## alpha-AlF3 [R-3c]
r²SCAN+D3(BJ)-ATM results
ΔHf: -3.88 eV per atom
experiment: formation enthalpy -1504.1 kJ/mol, or -3.8972 eV/atom (hexagonal, 298 K)

## Nb3Pd2 [I4/mmm]
r²SCAN-L results
N(E) within ~0.2 eV of EF: 0.765 states/eV per atom

## Ni3Zn3Ge [R-3m]
PET-OMat-S (machine-learned potential) results
V/N: 13.5 Å3/atom

## Hf2ZrTiO8 [Cmm2], -2.4% biaxial strain in the (001) plane
DFT-r2SCAN results
static εr: 52.1

## In3NbTe2 [I4/mmm], on the lattice of In3SbTe2
DFT-PBEsol results
N(E) within ~0.2 eV of EF: 1.242 states/eV per atom

## Ga6P3AsSb2 [P3m1]
DFT-r2SCAN results
ΔHf: -0.34 eV per atom

## Ba3Sr2N2S2 [Cm]
mBEEF results
remark: doubtful: it relaxed to a cell whose proportions differ from the given one's by over 8%
ΔE_mix vs. C2/m Sr5N2S2 and C2/m Ba5N2S2: 7.078 meV/atom

## BaCuGa [P-6m2]
vdW-DF3-opt1 results
ΔHf: -0.24 eV per atom

## chalcopyrite magnesium silicon nitride [I-42d]
DFT-r2SCAN results
remark: without LO-TO splitting
highest Γ-point phonon frequency: 887 1/cm
experiment: MgSiN2 (wurtzite-derived orthorhombic, Pna21): highest zone-centre phonon 1026 cm⁻¹ (powder, Raman)

## Ir5In [P-62m]
OFR2 results
N(E) within ~0.2 eV of EF: 0.922 states/eV per atom

## V3WSi2C2 [P3m1]
DFT-PBEsol results
ΔHf: -0.48 eV per atom

## RbLi2As [R-3m]
vdW-DF2 results
ΔHf: -0.69 eV per atom

## wolframite-type gallium niobate
DFT-r2SCAN results
CBM effective mass: 1.08 m0

## FeCuC5N6O [I4mm]
DFT-HSE06 results
remark: without LO-TO splitting
highest Γ-point phonon frequency: 2334 1/cm

## Ba4MgAl [P4/mmm]
DFT-HSE06 results
lowest optical-branch frequency at the BZ center (negative for an imaginary mode): 26.66 1/cm

## K2PbSnBi2 [P3m1]
DFT-PBEsol results
Voigt–Reuss–Hill shear modulus: 10.96 GPa
Hill Young's modulus EH: 27.82 GPa
stiffness matrix element C11: 38.60 GPa
stiffness matrix element C12: 15.92 GPa
stiffness matrix element C13: 12.98 GPa
stiffness matrix element C33: 24.90 GPa

## Ca3Nb2O8 [C2/m]
HISS+SOC results
computed lowest direct bandgap: 6.756 eV

## SrMgAg2In2 [P-3m1]
HISS+SOC results
V/N: 25.2 Å3/atom

## MgSn4Se5 [R-3m], +1% biaxial strain in the (0001) plane
DFT-r2SCAN results
remark: without LO-TO splitting
highest Γ-point phonon frequency: 227 1/cm

## CdMnSe2 [Pmm2]
AK13 results
remark: not the ground state
CBM effective mass: 0.17 m0

## SrCaMgPAs [Cmc21]
DFT-r2SCAN results
ΔHf: -1.29 eV per atom

## Ca2PtO4 [Cmmm]
DFT-PBEsol results
direction-averaged hole mass mh (harmonic mean): 1.652 m0
Voigt–Reuss–Hill shear modulus: 51.66 GPa
Hill Young's modulus EH: 133.0 GPa
Poisson's ratio (Voigt–Reuss–Hill average): 0.287
longitudinal sound velocity vl (polycrystalline): 5.531 km/s

## NaPbTlBr6 [P312]
DFT-HSE06 results
remark: without LO-TO splitting
highest Γ-point phonon frequency: 145 1/cm

## TiPt2Ge3 [Pm]
DFT (LDA) results
N(E) within ~0.2 eV of EF: 0.525 states/eV per atom

## Ta2V3W [R-3m]
DFT-HSE06 results
remark: without LO-TO splitting
highest Γ-point phonon frequency: 389 1/cm

## chlorine azide (N3Cl) [Cmc21]
r²SCAN+D3(BJ) results
computed bandgap: 2.50 eV

## Ti2Rh2SbAs [P-4m2]
DFT-r2SCAN results
mass per unit volume: 7.718 g/cm3
mean distance to the closest neighbouring atom: 2.581 Å
unit-cell edge length a: 4.229 Å
unit-cell edge length c: 5.995 Å
⟨dNN⟩ (Sb site, 4-fold coordination): 2.625 Å

## Pt4Si3Ge5 [P-43m]
DFT-r2SCAN results
ΔHf: -0.31 eV per atom

## HgMg3S4 [P-4m2]
rSCAN results
computed bandgap: 2.26 eV

## Ga4P2AsSb [P3m1], -2% uniaxial strain along [1-100]
DFT-r2SCAN results
strain energy: 3.289 meV/atom
uniaxial normal stress (compression negative): -2.404 GPa

## NaGaGeSe2S2 [C2]
B3LYP results
ΔE_mix vs. I-4 NaGaGeS4 and I-4 NaGaGeSe4: -0.311 meV/atom

## LaZnPO [R-3m], -1.5% uniaxial strain along [11-20]
MACE-MPA-0 (machine-learned potential) results
lowest optical-branch frequency at the BZ center (negative for an imaginary mode): 71.81 1/cm